Within r2SCAN, Ba4Y2Cu6O13 (space group Pmmm) is found to have a mean atomic volume of 14 Å³ per atom. Experiment gives it a volume of 13.92 Å³/atom (diffraction).
Within r2SCAN, TlCrGeSeS3 (space group P21/m) is found to have a mean atomic volume of 23 Å³ per atom.
Within B3LYP, Li3GeBO5 (space group P21/c) is found to have a mean atomic volume of 9 Å³ per atom.
SnSi2S6 (space group Fdd2) was studied in r2SCAN+rVV10, where its mean atomic volume equals 25 Å³ per atom.
Within r2SCAN, La2AlIrO6 (space group P21/c) is found to have a mean atomic volume of 12 Å³ per atom.
Y7AlSi8O28 (space group P2, No. 3) was studied in PBE0, where its mean atomic volume equals 12 Å³ per atom.
Within r2SCAN, AgMg2ScS4 (space group Cmmm, No. 65) is found to have a mean atomic volume of 19 Å³ per atom.
Sc2Mg3Pb3 (space group P63/mcm, No. 193) was studied in r2SCAN, where its mean atomic volume equals 25 Å³ per atom.